According to hybrid DFT (HSE06), Al$_{3}$AsIn$_{3}$P$_{5}$ in P3m1, No. 156 has a calculated smallest direct gap of 1.685 eV.
According to hybrid DFT (HSE06), ClHSTl$_{2}$ in P4mm, No. 99 has a calculated smallest direct gap of 2.334 eV and a hole mass (harmonic mean over directions) of 0.407 m_e.
According to DD-PBE0, CsSbO2 in C2/c has a calculated smallest direct gap of 4.311 eV.
At the AK13 level, HMgPRa in P3m1, No. 156 shows a calculated smallest direct gap of 3.371 eV.
Experimentally, ScVO4 (I41/amd) has an optical gap of 3.49 eV (77 K, lowest band of the luminescence excitation spectrum). According to DFT (r2SCAN), scandium orthovanadate in Cmcm, No. 63 has a calculated smallest direct gap of 3.423 eV.
According to WC, KInO2 in R3m has a calculated smallest direct gap of 2.268 eV.
At the AM05 level, Ga4BAs5 in R3m (-0.5% uniaxial strain along [11-20]) (remark: doubtful: the gap is so narrow that the bands may be crossed or inverted) shows a calculated smallest direct gap of 0.088 eV.
When ZnGa2Se4 (defective stannite, I-42m) is measured, the band gap is 2.32 eV (single crystal, 298 K, optical absorption). According to hybrid DFT (HSE06), ZnGa2Se4 in P-42m has a calculated smallest direct gap of 2.149 eV.
In the lab, Ga3InN4 (alloy, P63mc) shows a band gap of 2.55 eV (film, 105 nm, 295 K, optical transmission). At the GW (G0W0 from r2SCAN) level, Ga$_{3}$InN$_{4}$ in R3m, No. 160 shows a calculated smallest direct gap of 1.654 eV.
At the DFT (LDA) level, Be$_{4}$Cd$_{2}$OSTe$_{4}$ in C2, No. 5 shows a calculated smallest direct gap of 0.705 eV.
Measurements on Sc2Se3 (Fddd) find a band gap of 2.13 eV. According to hybrid DFT (HSE06), Sc2Se3 in C2/m has a calculated smallest direct gap of 2.164 eV.
At the sX-LDA level, PtSSe in R$\bar{3}$m, No. 166 (applied [1$\bar{1}$00]–[0001] shear of +1.8%) (remark: doubtful: the gap is so narrow that the bands may be crossed or inverted) shows a calculated smallest direct gap of 0.911 eV.